First-principles data

At the r²SCAN level, CsZnCoH6 in P312 shows a computed band gap E_g of 2.07 eV.
Experimentally, unstrained Cu2MnGeS4 (Pmn21) has a band gap of 1.9 eV. According to HSE, Cu2MnGeS4 in I-42m (-1% biaxial strain in the (001) plane) has a computed band gap E_g of 1.65 eV.
According to HSE, Mg4LaGe3 in P4/mmm has a computed band gap E_g of 0.00 eV.
At the r²SCAN+rVV10 level, TiSnPt2S8 in P2/m shows a computed band gap E_g of 0.00 eV.
According to HSE03, Ti2ZrRuN4 in P-6m2 has a computed band gap E_g of 0.00 eV.
According to HSE, IrGa4Al in I4/mcm (-3.6% biaxial strain in the (001) plane) has a computed band gap E_g of 0.00 eV.
At the GW (G0W0 from PBEsol) level, B2 RuGa in Pm-3m shows a computed band gap E_g of 0.00 eV.
As measured, unstrained Sr3SiO (Pnma) has a band gap of 0.84 eV (powder, diffuse reflectance). According to r²SCAN, Sr3SiO in Pnma (+2.25% shear strain between [100] and [010]) has a computed band gap E_g of 0.59 eV.
At the HSE level, B2 TiPd in Pm-3m (at 7.5 GPa) shows a computed band gap E_g of 0.00 eV.
At the HSE06+D3 level, HfSnS4 in C2/m (biaxial ε_∥ = -3%, (100) plane) shows a computed band gap E_g of 1.03 eV.
At the rSCAN level, In5GaAs3Sb3 in Pmm2 shows a computed band gap E_g of 0.00 eV.
According to HLE17, FeCoAl4O8 in F-43m (with the lattice vectors of CdCoAl4O8) has a computed band gap E_g of 0.00 eV.
According to TASK, In4Al2NAs5 in P3m1 (remark: doubtful: so small a gap may close between the k-points) has a computed band gap E_g of 0.03 eV.
At the HSE level, MnGeSe4 in C2/m (↑↓↑↓ spin stacking of (110) planes) shows a computed band gap E_g of 0.00 eV.
As measured, ZnCN2 (I-42d) has a band gap of 4.32 eV (indirect gap). According to DD-PBE0, zinc carbodiimide (ZnCN2) in P63/mmc has a computed band gap E_g of 3.43 eV.
At the HSE level, TiMoTaC3 in P3m1 (under uniaxial strain of -2% in the [0001] direction) shows a computed band gap E_g of 0.00 eV.
According to MGGAC, Nb2CoNiSi2 in R-3m has a computed band gap E_g of 0.00 eV.
According to GGA-PBEsol, Sr2Bi2O7 in C2/m has a computed band gap E_g of 0.89 eV.
According to r²SCANh, C10H8N2 in P21/c (at 3 GPa) has a computed band gap E_g of 3.82 eV.
At the GGA-PBEsol level, EuAgTeF in P4/nmm shows a computed band gap E_g of 0.00 eV.
At the HISS level, Nb2CSb MAX phase in P63/mmc shows a computed band gap E_g of 0.00 eV.
In the lab, C22F14 (P21/c) shows an optical gap of 1.78 eV (film, spectroscopic ellipsometry). According to HSE06+D3, tetradecafluoropentacene (C22F14) in C2/m has a computed band gap E_g of 3.09 eV.
According to HSE, Eu2MgZnAl6 in C222 (+3% biaxial strain in the (100) plane, other dimensions held) has a computed band gap E_g of 0.00 eV.
According to HISS, Ti2N2S in Cmc21 (under uniaxial strain of -1% in the [001] direction) has a computed band gap E_g of 2.49 eV.